First-principles data

When Ti3Sn2 (R-3m) is calculated with DFT (r2SCAN), the enthalpy of formation is -0.27 eV atom⁻¹.
When Li2TiSe2 (P-3m1) is calculated with DFT (r2SCAN), the net magnetic moment μ is 0.00 Bohr magnetons per atom.
We ran r2SCAN+U on orthorhombic Co₃OF₄ (Cmcm) and found that its largest local moment is 2.59 μB, its Js is 0.00 T and its lowest energy among non-FM spin configurations, referenced to FM is -26 meV per magnetic atom.
We ran DFT (r2SCAN) on Na2TlBSe4 (I-4) and found that its V/N is 25.9 Å³ per atom.
When tetragonal KU₂O₆ (P4₂/mmc) is calculated with r2SCAN+U, the enthalpy of formation is -3.17 eV atom⁻¹.
We ran DFT-PBE on monoclinic WSb₂O₆ (P2₁/c) and found that its V/N is 14.1 Å³ per atom. Experimentally, WSb2O6 (P-1) has a volume of 14.04 Å³/atom (295 K, diffraction).
When rhombohedral HfVO₃ (R3c) is calculated with r2SCAN+U, the density is 7.87 g/cm3 and the E_hull (compound itself excluded from the hull) is 34 meV/atom.
When rhombohedral Sr₂CrRuO₆ (R3̄) is calculated with DFT-PBE, the enthalpy of formation is -2.11 eV atom⁻¹.
When orthorhombic Ca₂PtZn (Pmn2₁) is calculated with DFT (r2SCAN), the enthalpy of formation is -0.70 eV atom⁻¹.
When tetragonal KPt₂O₄ (I4₁/a) is calculated with DFT-PBEsol, the net magnetic moment μ is 0.00 Bohr magnetons per atom.
When tetragonal ZrCuGe₂ (P4/nmm) is calculated with DFT (r2SCAN), the enthalpy of formation is -0.51 eV atom⁻¹.
We ran r2SCAN+U on tetragonal Rb₂NiPdF₆ (P4/mmm) and found that its largest local moment is 1.72 μB, its Js is 0.00 T and its lowest energy among non-FM spin configurations, referenced to FM is -216 meV per magnetic atom.
When ThTeI2 (Pnma) is calculated with r2SCAN+D4, the calculated band gap is 1.20 eV.
We ran DFT-PBE on ScCo3Si2 (P6/mmm) and found that its V/N is 12.9 Å³ per atom.
When tetragonal FeNi₂Pd (I4/mmm) is calculated with DFT (r2SCAN), the net magnetic moment μ is 1.20 Bohr magnetons per atom.
When SrMnIrO6 (P312) is calculated with DFT (r2SCAN), the calculated Eg (direct) is 0.81 eV.
When hexagonal CsK₃Br₄ (P6̄m2) is calculated with DFT (r2SCAN), the net magnetic moment μ is 0.00 Bohr magnetons per atom.
When monoclinic HgTh₂N₂S₂ (C2/m) is calculated with r2SCAN+rVV10, the enthalpy of formation is -1.68 eV atom⁻¹.
We ran DFT (r2SCAN) on trigonal holmia (P3̄m1) and found that its density is 9.48 g/cm3 and its E_hull (compound itself excluded from the hull) is 54 meV/atom. As measured, Ho2O3 (Ia-3) has a density of 8.4 g/cm³ (298 K).
When rhombohedral BaAg₂PbS₃ (R3m) is calculated with hybrid DFT (HSE06), the calculated band gap is 1.75 eV.
When TlSe-type TlInS2 (I4/mcm) is calculated with r2SCANh, the V/N is 26.1 Å³ per atom. Experiment gives TlInS2 (P63/mmc) a volume of 23.43 Å³/atom (diffraction).
When monoclinic Li₃Fe₄MoO₈ (C2/m) is calculated with r2SCAN+U, the enthalpy of formation is -1.82 eV atom⁻¹.
We ran r2SCAN+U on orthorhombic Sr₃Co₂O₅Cl₂ (Ccce) and found that its largest local moment is 2.79 μB and its Js is 0.00 T.
When triclinic (C₆H₄O₂)(Cl₂) (P1̄) is calculated with r2SCAN+D4, the enthalpy of formation is -0.17 eV atom⁻¹.
When Pr2Fe2O3S2 (I4/mmm) is calculated with DFT (r2SCAN), the V/N is 16.0 Å³ per atom.
When orthorhombic SrZnB₂O₅ (C222₁) is calculated with DFT-PBE, the calculated band gap is 3.70 eV.
When cubic Cs₂SnGeCl₆ (Fm3̄m) is calculated with hybrid DFT (HSE06), the calculated band gap is 1.20 eV.
We ran DFT-PBE on PrRe4B4 (P42/n) and found that its V/N is 13.2 Å³ per atom.
When Sn2P2SeS5 (Pc) is calculated with hybrid DFT (HSE06), the calculated Eg (direct) is 2.76 eV.
We ran DFT-PBE on Heusler Rh₂MnSn (Fm3̄m) and found that its enthalpy of formation is -0.40 eV atom⁻¹.
We ran DFT (r2SCAN) on monoclinic NaY(PO₄)F (C2/m) and found that its density is 3.90 g/cm3, its E_hull (compound itself excluded from the hull) is 2 meV/atom and its atomization energy per atom is 5.81 eV atom⁻¹.
When tetragonal cobalt monoselenide (I4/m) is calculated with DFT-PBEsol, the V/N is 15.4 Å³ per atom. As measured, CoSe (P63/mmc) has a volume of 15.12 Å³/atom (diffraction).